Calculated properties

GeSi10C5 (space group P3m1, trigonal), at 8 GPa by GFN1-xTB (tight binding) => computed band gap 0.00 eV
BaAl2B2O7 (space group Cmcm, orthorhombic) by HSEsol => computed band gap 6.85 eV [experimental value: BaAl2B2O7 (R32): optical gap 6.19 eV]
La2Sc3LuO9 (lanthanum scandium lutetium oxide) (space group P3m1, trigonal), on the lattice of La2Y3LuO9 by HSEsol => computed band gap 4.78 eV
intermetallic Hf3FeRh2 (space group P4/mmm, tetragonal), +1.2% biaxial strain in the (001) plane by r2SCAN meta-GGA => computed band gap 0.00 eV